{"compound": "BiO2", "space_group": "Pnna", "system": "Ge substituting for Bi (site 1 of 2), 1 in 16", "measured": "undoped BiO2 (C2/c): optical gap = 2.0 eV (at an unstated temperature)", "method": "HSE06 hybrid DFT", "computed maximum gap around the Fermi energy [eV]": 1.804, "computed ε(lowest unoccupied) − ε(highest occupied) [eV]": 0.000}
{"compound": "Ni₂VPO₇", "space_group": "Cm, no. 8", "method": "r²SCAN-L", "computed maximum gap around the Fermi energy [eV]": 1.541, "computed ε(lowest unoccupied) − ε(highest occupied) [eV]": 1.541}